compound	space group	system	method	remark	result	expt.
Al3 As2 Sb1	P3m1, #156	+1% isotropic strain within the (0001) plane	r2SCAN+D3(BJ)	-	volume 25.0 Å³/atom	-
ordered Sc$_{0.375}$Ga$_{0.25}$Al$_{0.375}$N	P3m1, #156	-	PBEsol	doubtful	harmonic mean of the directional hole effective masses 0.647 m_0	-
rocksalt ZrN	-	under 5 GPa	PBEsol	-	lattice parameter a 4.527 Å; calculated density 7.536 g/cm^3; mean NN distance 2.263 Å; distance from zirconium to the closest atom in its first coordination shell 2.263 Å; maximum distance from Zr to its first-shell neighbors 2.263 Å; ΔV/V -1.775 %	ZrN (rock salt, Fm-3m) at ambient pressure: a = 4.61 Å; ZrN (rock-salt (B1), Fm-3m) at ambient pressure: density 7.34 g/cm³ (theoretical density from lattice constant)
ordered Cd$_{0.5}$Zn$_{0.5}$Te	P$\bar{4}$m2, #115	-	PET-MAD-S 1.6 (machine-learned potential)	-	volume 31.7 Å³/atom	-
Ge6 S3 Se2 Te1	P4/mmm, #123	-	SevenNet-l3i5 (machine-learned potential)	-	volume 22.4 Å³/atom	-
ordered AlP$_{0.25}$As$_{0.75}$	P$\bar{4}$m2, #115	-	PBEsol	-	lattice parameter a 3.981 Å; lattice constant c 11.25 Å; calculated density 3.388 g/cm^3; mean NN distance 2.430 Å	-
CdZnHg2Te4	P-42m	+2% uniaxial strain along [001]	CHGNet 0.3.0 (machine-learned potential)	without LO-TO splitting	highest optical phonon frequency at Γ 128 1/cm	-
Cu2 La1 P1 S2	I4/mmm, #139	-	MACE-MPA-0 (machine-learned potential)	-	volume 22.9 Å³/atom	-
gadolinium aluminum germanide (Gd$_{3}$AlGe)	Pm$\bar{3}$m, #221	-	PET-OMat-S (machine-learned potential)	without LO-TO splitting	highest optical phonon frequency at Γ 320 1/cm	-
nickel oxide (NiO)	F$\bar{4}$3m, #216	-	LDA	-	magnetization M 0.62 Bohr magnetons per atom	-
lead silicide (PbSi$_{7}$)	Amm2, #38	-	GFN1-xTB (tight binding)	-	volume 24.2 Å³/atom	-
In3Ga3AlSb7	R3m	-2% uniaxial strain along [0001]	PBE	-	lattice parameter a 4.546 Å; lattice constant c 76.12 Å; calculated density 5.239 g/cm^3; mean NN distance 2.714 Å; distance from gallium to the closest atom in its first coordination shell 2.664 Å; maximum distance from Ga to its first-shell neighbors 2.744 Å	-
tin iodide (SnI$_{2}$)	-	nanosheet	PBE	-	E$_{vac}$ − E$_{VBM}$ 5.77 eV	-
2H-Si$_{0.5}$Ge$_{0.5}$	-	-	PBE	-	volume 22.1 Å³/atom	-
zincblende CdTe	-	-	PET-OMat-S (machine-learned potential)	-	volume 36.4 Å³/atom	volume 34.01 Å³/atom (diffraction)
Ge2 Nb1 O6 Sc1	Amm2, #38	(001) plane strained biaxially by -3%, remaining dimensions unchanged	PBE	-	mean NN distance 1.920 Å; distance from niobium to the closest atom in its first coordination shell 1.828 Å; maximum distance from Nb to its first-shell neighbors 1.966 Å	-
ordered GaP$_{0.5}$As$_{0.5}$	Cm, #8	+1.2% isotropic strain within the (010) plane	MACE-MPA-0 (machine-learned potential)	-	strain energy E$_{s}$ 2.392 meV/atom; mean biaxial stress (tension positive) 1.414 GPa	-
NaLaTi2O6	P4/mmm	-1% biaxial strain in the (110) plane	PBE	-	strain energy E$_{s}$ 2.841 meV/atom; mean biaxial stress (tension positive) -3.570 GPa	-
Ti3Nb	Pm-3m	-	MS2	-	electronic density of states near the Fermi level (within about 0.2 eV) 1.475 states/eV per atom; avg. Fermi velocity v$_{F}$ 3.461 10⁵ m/s	-
ordered In$_{1.25}$Al$_{0.75}$NP	P3m1, #156	+2% isotropic strain within the (0001) plane	PET-OMAD-S+D3(BJ) (machine-learned potential)	-	volume 18.2 Å³/atom	-
Mn-Pd-Pt-Ni compound MnPdPtNi	Pmmm, #47	-	MACE-MPA-0 (machine-learned potential)	-	formation energy -0.26 eV/atom	-
ordered Zn$_{0.5}$Cd$_{0.5}$Ga$_{2}$O$_{4}$	F$\bar{4}$3m, #216	under 5 GPa	CHGNet 0.3.0 (machine-learned potential)	-	volume 11.1 Å³/atom	-
As1 Cl1 Cu1 Li1	Pmmn, #59	-	PBE+D3	-	theoretical band gap E$_{g}$ 0.00 eV	-
VSnSSe3	P3m1	-	r2SCAN+rVV10	-	electronic density of states near the Fermi level (within about 0.2 eV) 0.359 states/eV per atom; electron spin polarization in an energy window around E$_{F}$ 75.93 %; largest single-site spin moment (m$_{max}$) 1.440 Bohr magnetons	-